Simulation summary

At the SevenNet-0 (machine-learned potential) level, ZrC [Fm-3m] (on the lattice of ZrN) shows a longitudinal speed of sound in a polycrystal of 8.922 km/s, a transverse speed of sound in a polycrystal of 4.965 km/s and an elastic Debye temperature of 713.3 K. As measured, unstrained ZrC (Fm-3m) has a longitudinal speed of sound of 8.24 km/s (298 K) and a Debye temperature of 649 K (calorimetric, per gram-atom basis, average or preferred value, low-temperature heat capacity).
According to PET-OMat-S (machine-learned potential), spinel Co<sub>2</sub>TiO<sub>4</sub> [Fd-3m, #227] has a longitudinal speed of sound in a polycrystal of 6.964 km/s, a transverse speed of sound in a polycrystal of 3.433 km/s and an elastic Debye temperature of 517.0 K. Experiment gives it a longitudinal speed of sound of 6.97 km/s (spinel, polycrystal) and a transverse speed of sound of 3.56 km/s (spinel, polycrystal).
At the DFT-LDA level, CdCoO2 [P-4m2] (remark: not the ground state) shows a longitudinal speed of sound in a polycrystal of 4.729 km/s, a transverse speed of sound in a polycrystal of 1.338 km/s and an elastic Debye temperature of 193.9 K.
According to EAM (force field), B2 TiCo [Pm-3m] has a longitudinal speed of sound in a polycrystal of 5.198 km/s, a transverse speed of sound in a polycrystal of 2.189 km/s and an elastic Debye temperature of 304.5 K. Experiment gives it a Debye temperature of 400 K (from elastic constants, quoted from Siethoff).
At the SevenNet-0 (machine-learned potential) level, cubic Ba4 O12 Sn3 Zr1 [Im-3m, #229] shows a longitudinal speed of sound in a polycrystal of 6.180 km/s, a transverse speed of sound in a polycrystal of 3.548 km/s and an elastic Debye temperature of 477.3 K.
At the PET-MAD-S 1.6+D3(BJ) (machine-learned potential) level, cubic Ba3 Ca1 Cl8 [Pm-3m, #221] shows a longitudinal speed of sound in a polycrystal of 4.004 km/s, a transverse speed of sound in a polycrystal of 1.930 km/s and an elastic Debye temperature of 207.1 K.
According to DFT-LDA, trigonal Al2 Co1 [P-3m1, #164] has a longitudinal speed of sound in a polycrystal of 6.636 km/s, a transverse speed of sound in a polycrystal of 3.618 km/s and an elastic Debye temperature of 513.3 K.
According to PBE+U, cubic F3 Na1 Ni1 [Pm-3m, #221] (remark: doubtful) has a longitudinal speed of sound in a polycrystal of 6.176 km/s, a transverse speed of sound in a polycrystal of 3.460 km/s and an elastic Debye temperature of 498.1 K.
At the PET-OMAD-S (machine-learned potential) level, rock-salt CdTe [Fm-3m, #225] (in the unit cell of HgTe) shows a longitudinal speed of sound in a polycrystal of 3.184 km/s, a transverse speed of sound in a polycrystal of 1.661 km/s and an elastic Debye temperature of 184.4 K. In experiments on unstrained CdTe (F-43m), the Debye temperature is 162.7 K (single crystal, from elastic constants). In experiments on unstrained CdTe (zincblende, F-43m), the longitudinal speed of sound is 3.4 km/s (300 K) and the transverse speed of sound is 1.7 km/s (300 K).
At the rev-vdW-DF2 level, Ti [P6/mmm] shows a longitudinal speed of sound in a polycrystal of 6.455 km/s, a transverse speed of sound in a polycrystal of 3.541 km/s and an elastic Debye temperature of 459.0 K. As measured, Ti (P63/mmc) has a longitudinal speed of sound of 6070 m/s (298 K), a transverse speed of sound of 3182 m/s, or 3.182 km/s (293 K) and a Debye temperature of 420 K (low-temperature value).
At the PET-OMat-S (machine-learned potential) level, ZrPd5 [F-43m] shows a longitudinal speed of sound in a polycrystal of 4.788 km/s, a transverse speed of sound in a polycrystal of 2.391 km/s and an elastic Debye temperature of 313.0 K.
At the CHGNet 0.3.0 (machine-learned potential) level, fcc Ni shows a longitudinal speed of sound in a polycrystal of 5.825 km/s, a transverse speed of sound in a polycrystal of 2.753 km/s and an elastic Debye temperature of 417.9 K. Measurements on Ni (Fm-3m) find a longitudinal speed of sound of 5810 m/s (fcc, 293 K), a transverse speed of sound of 3078 m/s (293 K, unmagnetised, hard) and a Debye temperature of 440 K (calorimetric).
At the PET-OMat-S (machine-learned potential) level, cubic C1 N3 Zr4 [Pm-3m, #221] shows a longitudinal speed of sound in a polycrystal of 7.863 km/s, a transverse speed of sound in a polycrystal of 4.604 km/s and an elastic Debye temperature of 657.4 K.
According to SevenNet-l3i5 (machine-learned potential), cubic Al2 Cu1 Se4 [Fd-3m, #227] has a longitudinal speed of sound in a polycrystal of 4.475 km/s, a transverse speed of sound in a polycrystal of 2.066 km/s and an elastic Debye temperature of 251.3 K.
According to PET-OMat-S (machine-learned potential), antiperovskite Cr<sub>3</sub>GaN [Pm-3m, #221] has a longitudinal speed of sound in a polycrystal of 6.559 km/s, a transverse speed of sound in a polycrystal of 3.396 km/s and an elastic Debye temperature of 505.7 K.
At the MACE-MPA-0 (machine-learned potential) level, Co2FeGa [Fm-3m] shows a longitudinal speed of sound in a polycrystal of 6.270 km/s, a transverse speed of sound in a polycrystal of 3.336 km/s and an elastic Debye temperature of 487.5 K.
According to SevenNet-l3i5 (machine-learned potential), NbFeSb [F-43m] has a longitudinal speed of sound in a polycrystal of 5.529 km/s, a transverse speed of sound in a polycrystal of 2.751 km/s and an elastic Debye temperature of 352.5 K. Experiment gives it a Debye temperature of 375 K (polycrystal, calorimetric, C/T vs T² fit below 11 K).
According to PW91, cubic In3 Li1 [Pm-3m, #221] (in the unit cell of YIn<sub>3</sub>) has a longitudinal speed of sound in a polycrystal of 2.448 km/s, a transverse speed of sound in a polycrystal of 1.106 km/s and an elastic Debye temperature of 126.7 K.
According to MACE-MPA-0 (machine-learned potential), cubic C1 Mn8 N1 [Fm-3m, #225] has a longitudinal speed of sound in a polycrystal of 6.197 km/s, a transverse speed of sound in a polycrystal of 3.719 km/s and an elastic Debye temperature of 557.1 K.
At the DFT-LDA level, cubic Hg4 S3 Se1 [P-43m, #215] (remark: doubtful) shows a longitudinal speed of sound in a polycrystal of 3.215 km/s, a transverse speed of sound in a polycrystal of 1.341 km/s and an elastic Debye temperature of 153.2 K.
At the PET-OMat-S (machine-learned potential) level, cubic Ag1 Hf1 Mg1 Tl1 [F-43m, #216] shows a longitudinal speed of sound in a polycrystal of 3.171 km/s, a transverse speed of sound in a polycrystal of 1.433 km/s and an elastic Debye temperature of 174.5 K.
According to GGA-PBEsol, ScAuSn [F-43m] (on the lattice of LuAuSn) has a longitudinal speed of sound in a polycrystal of 3.800 km/s, a transverse speed of sound in a polycrystal of 2.157 km/s and an elastic Debye temperature of 248.8 K.
At the MACE-MPA-0+D3(BJ) (machine-learned potential) level, cubic Ba1 O6 Sb1 Ta1 [F-43m, #216] shows a longitudinal speed of sound in a polycrystal of 6.793 km/s, a transverse speed of sound in a polycrystal of 3.976 km/s and an elastic Debye temperature of 541.5 K.
According to PET-OMAD-S (machine-learned potential), cubic Laves phase LaAl2 [Fd-3m] has a longitudinal speed of sound in a polycrystal of 4.575 km/s, a transverse speed of sound in a polycrystal of 2.525 km/s and an elastic Debye temperature of 301.1 K. As measured, it has a Debye temperature of 352 K (calorimetric, low-temperature heat capacity).
At the PET-OMat-S (machine-learned potential) level, Heusler MnCo<sub>2</sub>Ga [Fm-3m, #225] shows a longitudinal speed of sound in a polycrystal of 6.179 km/s, a transverse speed of sound in a polycrystal of 3.406 km/s and an elastic Debye temperature of 500.4 K. When MnCo2Ga (Fm-3m) is measured, the Debye temperature is 360 K (L21 full Heusler, single crystal, calorimetric, specific heat).
At the MACE-MPA-0 (machine-learned potential) level, cubic Ba1 Ca1 O6 Ti2 [Fm-3m, #225] shows a longitudinal speed of sound in a polycrystal of 8.072 km/s, a transverse speed of sound in a polycrystal of 4.648 km/s and an elastic Debye temperature of 662.7 K.
At the PET-MAD-S 1.6 (machine-learned potential) level, rock-salt ScN shows a longitudinal speed of sound in a polycrystal of 9.934 km/s, a transverse speed of sound in a polycrystal of 6.263 km/s and an elastic Debye temperature of 916.4 K. Experimentally, it has a Debye temperature of 721 K.
At the DFT-LDA level, PbSe [Fm-3m] (on the lattice of SnSe) shows a longitudinal speed of sound in a polycrystal of 3.683 km/s, a transverse speed of sound in a polycrystal of 2.040 km/s and an elastic Debye temperature of 229.5 K. Experimentally, unstrained PbSe (Fm-3m) has a Debye temperature of 138 K (200 K, calorimetric). Experimentally, unstrained PbSe (NaCl type, Fm-3m) has a longitudinal speed of sound of 3220 m/s and a transverse speed of sound of 1760 m/s.
According to PET-OMAD-S (machine-learned potential), cubic BaSi<sub>2</sub> has a longitudinal speed of sound in a polycrystal of 4.704 km/s, a transverse speed of sound in a polycrystal of 2.777 km/s and an elastic Debye temperature of 314.2 K. Measurements on BaSi2 (Pnma) find a longitudinal speed of sound of 4.1 km/s (measured sound velocity) and a Debye temperature of 260 K.
At the SevenNet-0 (machine-learned potential) level, cubic Fe1 Mo7 [Im-3m, #229] shows a longitudinal speed of sound in a polycrystal of 5.256 km/s, a transverse speed of sound in a polycrystal of 1.315 km/s and an elastic Debye temperature of 179.4 K.
According to PET-OMAD-S (machine-learned potential), cubic V2 W1 [Fd-3m, #227] (in the unit cell of TaV<sub>2</sub>) has a longitudinal speed of sound in a polycrystal of 5.072 km/s, a transverse speed of sound in a polycrystal of 2.537 km/s and an elastic Debye temperature of 346.7 K.
At the SevenNet-l3i5 (machine-learned potential) level, cubic Te [Pm-3m, #221] shows a longitudinal speed of sound in a polycrystal of 2.937 km/s, a transverse speed of sound in a polycrystal of 1.047 km/s and an elastic Debye temperature of 110.8 K. As measured, Te (P3221) has a transverse speed of sound of 1.41 km/s (polycrystal, 98% dense, ultrasonic pulse-echo) and a Debye temperature of 152 K (calorimetric, handbook value). As measured, Te (hexagonal, P3121) has a longitudinal speed of sound of 2610 m/s (293 K).